DFT results

Crystal	Space group	Case	Method	Remark	Result	measured
ordered CdTe$_{0.75}$S$_{0.25}$	P$\bar{4}$3m	-	PBE	-	bulk modulus K 39 GPa	-
rock-salt CaTe	Fm-3m	(110) surface, 6.7 Å film	LDA	-	γ$_{surf}$ 0.83 J m-2	-
ReMoWS$_6$	Cm	sheet, 2L	optB88-vdW	-	DOS within ~0.2 eV of E$_F$ 0.455 states/eV per atom	-
Cd$_4$YSbS$_3$O	Pmmm	-	HSE06	-	calculated E$_g$ 0.00 eV	-
SnSi$_5$C$_6$	Cm	-	PBEsol	-	cell parameter a 16.46 Å; b-axis lattice constant 3.152 Å; c-axis lattice parameter 5.188 Å	-
(110)-oriented HfNF surface	F$\bar{4}$3m	t$_{film}$ = 16.3 Å	PBEsol	-	γ$_{surf}$ 1.12 J m-2	-
Sb2Se3	-	sheet	LDA	-	E$_{vac}$ − E$_{VBM}$ 5.19 eV	-
(001)-oriented CuCo surface	P2/m	t$_{film}$ = 12.1 Å	MEAM (force field)	-	γ$_{surf}$ 1.41 J m-2	-
(100)-oriented ordered InTe$_{0.5}$S$_{0.5}$ surface	Pmn2$_1$	t$_{film}$ = 4.2 Å	r²SCAN+rVV10	doubtful: it includes the strain energy of another functional's geometry	γ$_{surf}$ 0.22 J m-2	-
Ta (tantalum)	Im$\bar{3}$m	-	vdW-DF-cx	-	cell volume per atom 17.8 Å3/atom	volume = 18.01 Å³/atom (diffraction)
Ir2PtNiSi4	Pm	Sb substituting for Si (site 2 of 4), 1 in 16	vdW-DF2	doubtful: it includes the strain energy of another functional's geometry	substitution energy 1.90 eV	-
Sc3InN4	C2/m	(010) surface, 4.9 Å film	optB88-vdW	-	calculated E$_g$ 0.00 eV	-
(111)-oriented CaF2-type cobalt disilicide surface	-	t$_{film}$ = 9.2 Å	LDA	doubtful: it includes the strain energy of another functional's geometry	γ$_{surf}$ 1.87 J m-2	-
Al5AsSb4	R3m	(11-20) surface, 8.6 Å film	PBEsol	-	mean nearest-neighbour distance 2.597 Å; separation of the film's two opposite outermost atomic planes 7.216 Å; closest atom–atom distance 2.433 Å	-
CaCu5-type Cu$_5$La	-	substitutional Au on the Cu site (8-fold site), 6.67% Au substitution	PBE	-	DOS within ~0.4 eV of E$_F$ 0.594 states/eV per atom	-
Mo$_3$VN$_4$	P$\bar{3}$m1	neutral vacancy on the Mo sublattice (site 1 of 2), simulation box of 32 atoms	RPBE	-	DOS within ~0.4 eV of E$_F$ 0.453 states/eV per atom	-
CdPbTe$_2$	R3m	substitutional In on the Cd site, site fraction 1/7	r²SCAN+D3(BJ)	-	cell parameter a 4.529 Å; c-axis lattice parameter 25.67 Å; average distance from the impurity site to the 4 nearest atoms 2.878 Å; relative variation of the volume per atom -0.745 %	-
ZnCdSeTe	P3m1	-	PBE	-	cell volume per atom 29.7 Å3/atom	-
rock-salt PbSe	Fm-3m	(110) surface, 8.8 Å film	PBE	-	γ$_{surf}$ 0.24 J m-2	-
2H-tantalum disulfide	-	sheet, number of layers: 1	LDA	-	DOS within ~0.2 eV of E$_F$ 0.757 states/eV per atom	-
NbS$_2$Cl$_2$	C2/m	sheet, 2L	PBE0@PBE	-	E$_{vac}$ − E$_{VBM}$ 6.27 eV	-
Mg6S3Te2Se	P31m	(10-10) surface, 19.2 Å film	PBE	-	CBM depth below vacuum 3.51 eV	-
Ti$_6$BGa$_2$	P$\bar{6}$2m	-	PET-OMAD-S (machine-learned potential)	-	E$_f$ -0.47 eV atom⁻¹	-
Sn$_2$Zn$_2$AsP$_3$	C2	-	optB86b-vdW	doubtful: it includes the strain energy of another functional's geometry	mixing energy relative to ZnSnAs$_2$ and ZnSnP$_2$ in the I$\bar{4}$2d structure 2.843 meV atom⁻¹	-